Calculated properties

r2SCANh run on KVO3 in Pbcm finished: calculated bandgap = 4.39 eV [measured: band gap 3.1 eV (powder, 295 K, diffuse reflectance)]
HSEsol run on KCN in Pmmn finished: calculated bandgap = 6.80 eV